formula, space group, case, expt., functional, remark, result
La2Ni, I4/mcm, -, -, DFT-r2SCAN, -, lattice constant a 7.045 Å; lattice constant c 6.530 Å; density 6.896 g/cm³; mean distance to the nearest neighbour 3.040 Å
Li3YAs2, P-3m1, in the Li3YP2 lattice, -, DFT (LDA), -, computed band gap 0.00 eV
Pb2Zn2S3Te, R3m, -, -, DFT-PBEsol, -, energy of formation -0.45 eV/atom
MnCo5P, P4/mmm, -, -, DFT-HSE06, -, net moment 1.73 μB/atom
NiIn4, Pm-3m, -, -, DFT-PBEsol, without LO-TO splitting, top optical phonon 283 cm-1
MnGa2Sn6, P-62m, -, -, MACE-MPA-0 (machine-learned potential), not the ground state; without LO-TO splitting, top optical phonon 172 cm-1
SrNbSbO6, Cm, -, -, DFT-r2SCAN, -, mean distance from the Sr site to its 6 nearest neighbours 2.528 Å
gadolinium nickelate (GdNiO3), R-3c, -, -, DFT-r2SCAN, -, density of states within about 0.2 eV of the Fermi level 0.114 states/eV per atom; spin polarisation near the Fermi level 100 %; largest spin moment on one atom 6.760 μB
cubic ceria, -, -, "band gap = 3.23 eV (fluorite, diffuse reflectance)", HSEsol, -, computed band gap 3.57 eV
Pb2Fe2OS2F2, I4/mmm, 6 GPa, -, DFT-PBEsol, doubtful: two programs disagree under PBEsol, net moment 0.64 μB/atom
Sc2Ni2Ge, Immm, +1% biaxial strain parallel to (010), -, MS1, -, density of states within about 0.2 eV of the Fermi level 0.673 states/eV per atom
3R-Lu2CCl2, -, 3 GPa, -, N12-SX, -, computed smallest direct gap 1.534 eV
MgCu2VTe4, I-42m, on the lattice of MgCu2SnTe4, -, DFT-HSE06, -, net moment 0.12 μB/atom
LiCdGaTe3, Cm, -, -, DFT-HSE06, -, computed band gap 1.65 eV
K2CuF2Br2, C2/m, -, -, DFT-PBEsol, doubtful: two programs disagree under PBEsol, computed band gap 0.12 eV
Mg2ZnN2, I4/mmm, +1% [100] uniaxial strain, -, DFT-PBEsol, -, computed band gap 0.32 eV